Computed values

Crystal  Space group  Functional  Result  experiment
strontium disilicide (SrSi2)  Pnma, No. 62  DD-r²SCANH with spin-orbit coupling  minimum direct energy gap less the fundamental gap with the dielectric-dependent hybrid DD-r²SCANH 0.19 eV  -
CdSc2Se4  Fd-3m, No. 227  r2SCAN  minimum site-exchange energy of two unlike atoms 1.28 eV  -
terbium gallium borate (TbGa3(BO3)4)  R32, No. 155  r2SCAN  ΔH_f -2.60 eV per atom  -
Heusler CuAuZn2  Fm-3m, No. 225  r2SCAN  cell volume per atom 14.1 A^3/atom  volume = 14.38 Å³/atom (diffraction)